compound	symmetry	case	method	remark	result	observed
Ta₅Mo₄Fe	No. 166	(112̄3) face	r²SCAN	-	surface energy σ 3.12 J m-2	-
V₅Co	No. 65	pH: 7	a Pourbaix diagram (r2SCAN, with tabulated energies of ions and oxides)	-	ΔG_pbx (pH 7, 1.23 V) 6.77 eV atom⁻¹; fraction of atoms, not counting oxygen and hydrogen, that pass into solution or the gas phase at pH 7 and a potential of 1.23 V 83 %; PBR based on oxygen-containing solid products (pH 7, 1.23 V) 0.4	-
Hf₇TiO₁₆	No. 3	-	r²SCAN	-	shear modulus 81 GPa; Young's modulus 213 GPa	-
HgCd4S5	R3m	-	r2SCAN+rVV10	-	calculated energy band gap 0.92 eV	-
Rb₂CrO₄ (rubidium chromate)	No. 62	-	r2SCAN+rVV10	-	formation energy per atom -2.19 eV atom⁻¹	formation enthalpy -338 kcal/mol (298 K)
Ca7Mg24ZnO32	Fmmm	-	r2SCAN0	-	calculated energy band gap 7.23 eV	-
Mn₆Fe₇	No. 12	-	r²SCAN	-	highest magnetic moment on any atom 3.53 μ_B; magnetisation μ0M 1.56 T; absolute DOS spin polarization at EF 4 %; E(lowest non-FM order) − E(FM) -82 meV per magnetic atom	-
HoSbO₄	No. 2	-	the study of doping limits (r2SCAN, against HSE06's band edges)	-	n-type doping limit below the conduction band minimum -0.01 eV; p-type pinning level E_pin − E_VBM 1.64 eV	-
Rb₂Pt(CN)₄ (rubidium tetracyanoplatinate)	No. 74	(211) face	r²SCAN	-	surface energy σ 0.15 J m-2	-
BaGa(BO₃)F₂	No. 176	-	r²SCAN	-	shear modulus 43 GPa; Young's modulus 108 GPa	-
GeTe₂ (germanium ditelluride)	No. 164	(112̄0) face	r2SCAN+rVV10	-	workfunction 5.13 eV	-
Sc6Ru7Al16	Fm-3m	-	r2SCAN+rVV10	-	formation energy per atom -0.70 eV atom⁻¹	-
orthoferrite ytterbium ferrite	-	-	r²SCAN	-	formation energy per atom -2.58 eV atom⁻¹	-
Zr₅Sb₃S	No. 193	-	RPBE	-	ΔE_ads(CO) at the RPBE level -1.814 eV	-
orthorhombic lanthanum cuprate	-	-	r²SCAN	-	shear modulus 64 GPa; Young's modulus 166 GPa	shear modulus 62.92 GPa (ceramic, corrected to zero porosity), Young's modulus 152 GPa (ceramic, corrected to zero porosity)
HfZr2C3	P-3m1	interstitial N	r²SCAN	-	Δμ_tot of the cell upon incorporation of a single N atom 0.00 μ_B	-
CoNbO₄	No. 12	-	r2SCAN+rVV10	-	elongation ratio of the Wulff shape 1.118; Wulff shape flatness 1.07; percentage area of the main crystallographic form in the equilibrium habit 28 %; Wulff-shape surface energy Σγ_hkl A_hkl/ΣA_hkl 1.38 J m-2; E_f of a 5 nm nanoparticle -2.096 eV atom⁻¹; Wulff shape sphericity Ψ 0.88	-
Ti4GeN2	Cmcm	-	r²SCAN	-	volume 12.3 Å³/atom	-
ScGe (scandium monogermanide)	No. 63	-	r2SCAN+rVV10	-	calculated density 5.17 g/cm³; E_hull (compound itself excluded from the hull) -42 meV/atom; atomization energy per atom 5.06 eV atom⁻¹; total DOS at the Fermi energy 0.47 per eV per atom	-
DyCoCd	No. 63	-	r²SCAN	4f moments left out	net magnetization 0.00 μB/atom	-
BaCo₂(AsO₄)₂ (BCAO)	No. 148	-	r²SCAN	the magnetic order is undecided	highest magnetic moment on any atom 2.57 μ_B; magnetisation μ0M 0.41 T; E(lowest non-FM order) − E(FM) 0.0 meV per magnetic atom	ordered moment 2.9 μB (single crystal, for Co, 4.2 K, helimagnetic, moments in (001) plane, neutron diffraction)
K₂Bi₈Se₁₃	No. 12	(001) face	r²SCAN	-	surface energy σ 0.27 J m-2	-
Sc₃Rh₂Ga₉	No. 71	(130) face	r²SCAN	-	surface energy σ 1.32 J m-2	-
TeO₃ (tellurium trioxide)	No. 167	nonmagnetic calculation	r2SCAN+U	-	calculated density 6.32 g/cm³	TeO3 (R-3c): density 5.07 g/cm³
Si₂ON₂ (disilicon dinitride oxide)	No. 36	-	HSE	-	calculated energy band gap 6.60 eV	-
ZrNb2Te6	C2/m	-	r2SCAN+D4	-	shear modulus 22 GPa; Young's modulus 53 GPa	-
K2Y4Cu4Se9	C2/m	(20-1) surface	r²SCAN	-	ionisation energy 3.14 eV	-
Gd5Ni2Bi	I4/mcm	-	r²SCAN	-	highest magnetic moment on any atom 7.39 μ_B; magnetisation μ0M 2.21 T; absolute DOS spin polarization at EF 39 %; E(lowest non-FM order) − E(FM) 28 meV per magnetic atom	-
Pb₃Sn	No. 115	-	r2SCAN+rVV10	with most of the surface rearranged	relative area of the {001} form in the equilibrium morphology 1.2 %	-
LiPr₂(CN₂)₂F₃	No. 15	-	r2SCAN+rVV10	4f levels left out	calculated energy band gap 4.13 eV	-
LaSnBi	No. 63	(021) face	r2SCAN+rVV10	-	surface energy σ 0.91 J m-2	-
K2Cd2O3	P21/c	-	r²SCAN	-	calculated density 4.58 g/cm³; E_hull (compound itself excluded from the hull) 0 meV/atom; atomization energy per atom 3.05 eV atom⁻¹	-